triclinic C12H18N8O2 in P-1
functional: r²SCAN+rVV10
shortest H–N bond length: 1.01 Å
shortest C–H bond length: 1.09 Å
shortest C–N bond length: 1.16 Å
shortest C–O bond length: 1.27 Å
minimum C–C interatomic distance: 1.39 Å

PdCu5Au2 in I4/mmm
functional: r2SCAN meta-GGA
incompressibility: 166 GPa

triclinic C8H8N2O2 in P-1
functional: r²SCAN+rVV10
energy above hull (E_hull): 374 meV per atom
cohesion energy: 4.85 eV per atom
theoretical density: 1.58 g/cm³

tetragonal Mg2HgZnSe4 in I-42m
functional: r²SCAN+rVV10
electric field gradient (EFG) Vzz at magnesium nuclei: 0.083 ×10²¹ V/m²
η of the EFG at Mg: 0.00
Mg quadrupolar coupling magnitude: 0.398 MHz
frequency of the uppermost Mg NQR line: 0.119 MHz
electric field gradient (EFG) Vzz at zinc nuclei: -0.63 ×10²¹ V/m²
η of the EFG at Zn: 0.00

La5Ni6Al11 in Cmmm
functional: r2SCAN meta-GGA
electronic density of states at the Fermi level N(EF): 0.37 per eV per atom

rhombohedral Fr4ZnP2 in R-3m
functional: r²SCAN+rVV10 shifted to the HSE06 gap
theoretical absorption onset energy minus bandgap: 1.09 eV
absorption threshold for vertical transitions at α = 10 μm⁻¹: 2.33 eV
589 nm absorption coefficient due to k-conserving transitions: 0.72 per μm
ideal solar cell efficiency for a 0.5 μm thick absorber with direct absorption only: 9.2 %

tetragonal RaGdCuO2(BO3) in P4bm
functional: r²SCAN shifted to the HSE06 gap
refractive index in the long-wavelength limit: 2.06
optical dielectric constant: 4.23
n at 589 nm: 2.15
long-wavelength birefringence: 0.281
birefringence at 589 nm: 0.392
V-number: 12

monoclinic La3Zn2In2 in C2/m
functional: r2SCAN meta-GGA
average atomic basin volume of lanthanum from Bader analysis: 27.2 Å3
average atomic basin volume of zinc from Bader analysis: 23.4 Å3
average atomic basin volume of indium from Bader analysis: 35.5 Å3

monoclinic MgZn5Ga6 in P2/m
functional: r2SCAN meta-GGA
average net Bader charge per Mg atom: 1.57 e
average net Bader charge per Zn atom: 0.00 e
average net Bader charge per Ga atom: -0.26 e

FrH5I2O6F4 in P21/c
functional: r2SCAN meta-GGA
average atomic basin volume of francium from Bader analysis: 39.8 Å3
average atomic basin volume of hydrogen from Bader analysis: 1.5 Å3
average atomic basin volume of iodine from Bader analysis: 15.5 Å3
average atomic basin volume of oxygen from Bader analysis: 17.9 Å3
average atomic basin volume of fluorine from Bader analysis: 16.8 Å3

tetragonal Ti8Ni3Pd in P4/mmm
functional: r2SCAN meta-GGA
bare Drude plasma energy: 4.08 eV
minimum unscreened plasma energy over polarizations: 3.10 eV
energy of the lowest-lying plasmon: 15.20 eV
LSPR quality factor −ε′/ε″ (λ = 633 nm): 0.15
solar absorptance of an opaque sample: 39 %
luminous transmittance T_lum for a 10 nm thin film: 19 %

CrMnIrSi in F-43m
functional: r2SCAN meta-GGA
enthalpy of formation: -0.47 eV per atom

BaSrNiRh in R3m
functional: r²SCAN+rVV10
average net Bader charge per Ba atom: 0.84 e
average net Bader charge per Sr atom: 0.99 e
average net Bader charge per Ni atom: -0.61 e
average net Bader charge per Rh atom: -1.22 e

orthorhombic Mo2Ir5Pt in Amm2
functional: r2SCAN meta-GGA
elastic modulus c44: 187 GPa
elastic modulus c55: 138 GPa
elastic modulus c66: 148 GPa

monoclinic Rh3Cu7 in C2/m
functional: r2SCAN meta-GGA
average net Bader charge per Rh atom: -0.32 e
average net Bader charge per Cu atom: 0.14 e

tetragonal Nb5VSn2 in P-4m2
functional: r2SCAN meta-GGA
volume: 18.3 Å³ per atom

monoclinic C6H14Cl2N2O2Pt in Pc
functional: r²SCAN+rVV10
theoretical minimum direct energy gap: 3.18 eV
theoretical energy gap including spin-orbit interaction: 2.91 eV

monoclinic CdAu2F12 in C2/c
functional: r2SCAN meta-GGA
volume: 14.6 Å³ per atom
measured: volume 14.52 Å³/atom (diffraction)

superfluorous phase B (Mg10Si3O14F4)
functional: r2SCAN meta-GGA
average atomic basin volume of magnesium from Bader analysis: 4.5 Å3
average atomic basin volume of silicon from Bader analysis: 2.8 Å3
average atomic basin volume of oxygen from Bader analysis: 14.0 Å3
average atomic basin volume of fluorine from Bader analysis: 13.2 Å3

tetragonal LaRhGe2Si in I4mm
functional: r2SCAN meta-GGA
elastic modulus c11: 187 GPa
elastic modulus c12: 64.9 GPa
elastic modulus c13: 76.0 GPa
elastic modulus c33: 182 GPa
elastic modulus c44: 58.7 GPa
elastic modulus c66: 52.3 GPa

Y2MnRuSi2 in P-4m2
functional: r2SCAN meta-GGA
μ_0M_s: 0.33 T
spin polarisation P(EF): 14 %

rhombohedral RbAuCl2 in R-3m
functional: r²SCAN shifted to the HSE06 gap + spin-orbit coupling
refractive index in the long-wavelength limit: 1.58
optical dielectric constant: 2.49
n at 589 nm: 1.60
long-wavelength birefringence: 0.162
birefringence at 589 nm: 0.172
V-number: 37

ScRh4PdGa2 in P4/mmm
functional: r2SCAN meta-GGA
electronic density of states at the Fermi level N(EF): 0.75 per eV per atom

triclinic Li2CuPdCl6 in P1
functional: r2SCAN meta-GGA
electron effective mass me* at 22° from c: 3.9 m0
effective electron mass at 17° to the [1−10] direction: 4.2 m0
effective electron mass at 25° to the [11−1] direction: 11 m0